Calculations on a B1 calcium monoselenide(001) slab (11.8 Å film) with HSE06@PBE yield a theoretical minimum direct band gap of 3.260 eV. In the lab, bulk CaSe (Fm-3m) shows a smallest direct gap of 4.9 eV.

With PBEsol, we obtain for a trigonal copper indium selenide(11-20) slab (#156) (8.1 Å film) a theoretical minimum direct band gap of 0.687 eV. In experiments on bulk CuInSe2 (I-42d), the band gap is 1.01 eV.